DFT results

Q: What does DFT (PBE) give for Cd substituting for In in InGaO3 (space group R3c) (1 in 8)?
A: The net spin magnetic moment per cell is 1 μ_B and the maximum site-projected spin moment is 0.126 μ_B.

Task: estimate the RPBE+D3(BJ) result for a 2D sheet of tetradymite-type Sb2SeTe2 (space group R-3m) (1-layer).
Answer: electron affinity 4.12 eV

Task: estimate the r2SCAN meta-GGA result for rhombohedral Ca4Si6BC (space group R3) (remark: doubtful: it includes the strain energy of another functional's geometry).
Answer: heat of formation -0.24 eV/atom

Q: What does r2SCAN meta-GGA give for the neutral Ti self-interstitial in tetragonal Cu2CdTiS4 (space group I-42m) (supercell of 32 atoms) (remark: doubtful: the moment doesn't fit the electron count, so bands are partly filled on this k-mesh)?
A: The net spin magnetic moment per cell is 1.778 μ_B and the maximum site-projected spin moment is 0.423 μ_B.

Q: What does PBE+D3(BJ) give for a 2D sheet of rhombohedral MnBiSbTe4 (space group R3m) (2-layer)?
A: The ionization energy is 4.38 eV.

Q: What does CHGNet 0.3.0 (machine-learned potential) give for Mo3WO12 (space group Im-3m) (remark: doubtful: the cell and its end members may not have kept one structure)?
A: The mixing enthalpy with respect to Pm-3m WO3 and Pm-3m MoO3 is -4.170 meV/atom.

In the lab, ZrO2 (P21/c) shows a formation enthalpy of -258.2 kcal/mol, or -3.732 eV/atom (baddeleyite).
Q: What does LAK give for monoclinic ZrO2 (space group P21/c) (remark: doubtful: it includes the strain energy of another functional's geometry)?
A: The heat of formation is -3.81 eV/atom.

Q: What does rev-vdW-DF2 give for hexagonal CaCuP (11-20) (space group P6_3/mmc) (film 4.0 angstroms in thickness)?
A: The electron affinity is 3.24 eV.

Experiment gives Co (P63/mmc) a saturation moment per atom of 1.72 μB (single crystal, Magnetization curves down to 2.4 K).
Q: What does PW91 give for hcp Co (space group P63/mmc)?
A: The net spin moment is 1.61 Bohr magnetons per atom.

Q: What does r2SCAN meta-GGA give for N at the C position in hexagonal Ta3AlC2 (space group P6_3/mmc) (site fraction 1/16) (remark: doubtful: it includes the strain energy of another functional's geometry)?
A: The substitution energy E_sub is -0.44 eV.

Task: estimate the DFT (PBEsol) result for neutral O in an interstitial position in tetragonal GeSi2N4 (space group I-42d) (supercell of 28 atoms).
Answer: maximum host-atom displacement 0.518 Å

Q: What does DFT (PBEsol) give for orthorhombic In4Al4As3PBi4 (space group Imm2)?
A: The mixing enthalpy with respect to Pmm2 InAlAsBi and Pmm2 InAlPBi is 0.950 meV/atom.